When Mn4Al11 (P-1) is measured, the formation enthalpy is -318.1 kJ/mol. Calculations on Mn4Al11 intermetallic (P-1) with DFT (r2SCAN) yield an enthalpy of formation of -0.22 eV atom⁻¹.
With r2SCAN+rVV10, we obtain for CuSc2Te2F4 (Pmm2) an average volume per atom of 20.5 Å³/atom.
With r2SCAN+rVV10, we obtain for LuBiSnO6 (P-1) a crystallographic density Dx of 8.91 g/cm^3 and a cohesive energy per atom of 5.21 eV atom⁻¹.
Calculations on FeScGeSe5 (Pmn21) with r2SCAN+rVV10 yield an average volume per atom of 24.4 Å³/atom.
With hybrid DFT (HSE06), we obtain for Na6Cd2O2(O2)3 (R3m) a theoretical bandgap of 1.57 eV.
Calculations on CaTi2C14S4 (P-1) (j: 0.2, double counting: fixed, bands: pbesol, kelvin: 600) with PBEsol+DMFT at 600 K with J = 0.2 eV and a fixed double counting, paramagnetic yield a paramagnetic DMFT band gap of 0.0 eV, a DMFT mass renormalization of 1.56, a linear specific-heat coefficient γ (DMFT, per f.u.) of 36.5 mJ/(mol K²), a largest long-lived local moment of the paramagnet along a single axis from dynamical mean-field theory of 0.49 μB and a largest DMFT instantaneous on-site magnetic moment (z component) of 1.48 μB.
With DFT (r2SCAN), we obtain for the (11-1) face of Ag2ScAlO4 (silver scandium aluminum oxide) (P2/m) a VBM depth below vacuum of 5.18 eV.
Calculations on Au2SbI (P4/nmm) (treated as non-magnetic) with r2SCAN+rVV10 yield a crystallographic density Dx of 8.63 g/cm^3, a cohesive energy per atom of 2.78 eV atom⁻¹ and a DOS at EF of 0.375 per eV per atom.
With r2SCAN+DMFT at 600 K with a fixed double counting, paramagnetic, we obtain for Ca2LuY2Co5C5 (P42/mmc) (double counting: fixed, bands: r2scan, kelvin: 600) a paramagnetic DMFT band gap of 0.0 eV, a largest long-lived local moment of the paramagnet along a single axis from dynamical mean-field theory of 0.64 μB and a largest DMFT instantaneous on-site magnetic moment (z component) of 1.49 μB.
Calculations on brannerite-type MnV2O6 (C2/m) with r2SCAN+U yield a shear modulus of 46 GPa and a Young modulus of 115 GPa.
With DFT (r2SCAN), we obtain for Nb2CS (Pmmn) (no spin) an average volume per atom of 14.2 Å³/atom.
Calculations on La2HfO4 (lanthanum hafnium oxide) (Fd-3m) with DFT (r2SCAN) yield an average volume per atom of 17.0 Å³/atom.
Calculations on Tl2WO6 (thallium tungsten oxide) (P2/c) with DFT (r2SCAN) yield a magnetic moment per atom of 0.00 μB/atom.
When NbPO5 (P4/n) is measured, the volume is 11.97 Å³/atom (298 K, diffraction). Calculations on NbPO5 (C2) with r2SCANh yield an average volume per atom of 11.0 Å³/atom.
Calculations on LaMg2GaO5 (lanthanum magnesium gallium oxide) (P1) with DFT (r2SCAN) yield a crystallographic density Dx of 5.63 g/cm^3 and a cohesive energy per atom of 5.62 eV atom⁻¹.
With r2SCAN+rVV10, we obtain for PtTi2Te4 (P3) (remark: the magnetic order is undecided) a magnetic moment per atom of 0.01 μB/atom.